Computed values

MoRuNiAl (P4mm) / MACE-MPA-0 (machine-learned potential) / single-crystal elastic constant C44: 103.1 GPa / Voigt-Reuss-Hill Poisson ratio ν_VRH: 0.300 / aggregate compressional wave velocity VP: 6.009 km/s / aggregate shear-wave velocity VS: 3.210 km/s / elastic-constant Debye temperature TD: 448.2 K
tetragonal Cu2RhPt (I4/mmm, tetragonal), on the lattice of Ru2RhPt / DFT-PBE / calculated band gap: 0.00 eV
zinc blende CdTe, at 1 GPa / PBEsol0 / calculated min. direct gap: 2.094 eV; vs expt.: CdTe (zincblende, F-43m) at ambient pressure: band gap = 1.56 eV (300 K)
1T-LiTiS2, -0.8% biaxial strain in the (11-20) plane / DFT (LDA) / V/N: 14.6 A^3/atom; vs expt.: unstrained LiTiS2 (P-3m1): volume = 16.03 Å³/atom (diffraction)